Simulation summary

Within r²SCAN, La3Mg3PdIn2 (P-62m, No. 189) is found to have a volume of 27.3 Å³/atom.

Cs2Y2PaSe6 (C2/m, No. 12) was studied in r2SCAN+rVV10, where its volume equals 34.9 Å³/atom.

Within r²SCAN, La3Ga4Ge (I4/mcm, No. 140) is found to have a volume of 24.9 Å³/atom.

Ca2MoN3 (P-1, No. 2) was studied in r²SCAN, where its volume equals 15.1 Å³/atom.

In experiments on LuIrSi (Pnma), the volume is 16.97 Å³/atom (diffraction). Within r²SCAN, LuIrSi (Pnma) is found to have a volume of 17.0 Å³/atom.

Mg2Co3Zn (R-3m, No. 166) was studied in r²SCAN, where its volume equals 13.8 Å³/atom.

Tl5PaSe5 (C2/m, No. 12) was studied in r2SCAN+rVV10, where its volume equals 31.9 Å³/atom.

Within r²SCAN, LaCu9Ag2 (R-3m, No. 166) is found to have a volume of 14.4 Å³/atom.

CaInTaO5 (C2/c, No. 15) was studied in r²SCAN, where its volume equals 15.1 Å³/atom.

Within r²SCAN, LaMgB12 (P4/mmm) is found to have a volume of 10.0 Å³/atom.

Sr2MnRhO6 (I4/m, No. 87) was studied in r2SCAN+U, where its volume equals 11.6 Å³/atom.

Y2MgCo2 (P4/mbm, No. 127) was studied in r²SCAN, where its volume equals 21.0 Å³/atom.

Within r²SCAN, BaZnIn6 (P4/mmm, No. 123) is found to have a volume of 27.7 Å³/atom.

SrAu4In4 (P42/nmc) was studied in r²SCAN, where its volume equals 24.2 Å³/atom.

Within r²SCAN, Ba2CrO5 (I4mm) is found to have a volume of 16.6 Å³/atom.

Within r2SCAN+U, K3Pu(PO4)2 (P21/m) is found to have a volume of 14.4 Å³/atom.

Within r2SCAN+rVV10, Ti2Se9 (P-1) is found to have a volume of 25.7 Å³/atom.

Within r²SCAN, La4CoPt (C2/c, No. 15) is found to have a volume of 29.8 Å³/atom.

Within r²SCAN, double perovskite Ca2ScSbO6 is found to have a volume of 12.2 Å³/atom.

Within r²SCAN, La5Zn4In (P4/mmm, No. 123) is found to have a volume of 27.3 Å³/atom.

C13H8N4S4 (C2/c) was studied in r2SCAN+rVV10, where its volume equals 12.1 Å³/atom.

Within r2SCAN+rVV10, La6GeTe5 (C2/m, No. 12) is found to have a volume of 33.3 Å³/atom.

Within r²SCAN, MnTi2Se2S2 (C2/m, No. 12) is found to have a volume of 19.4 Å³/atom.

When C4HBr2NO2 (P21/c) is measured, the volume is 15.94 Å³/atom (298 K, diffraction). C4HBr2NO2 (P2_1/c, No. 14) was studied in r2SCAN+rVV10, where its volume equals 15.0 Å³/atom.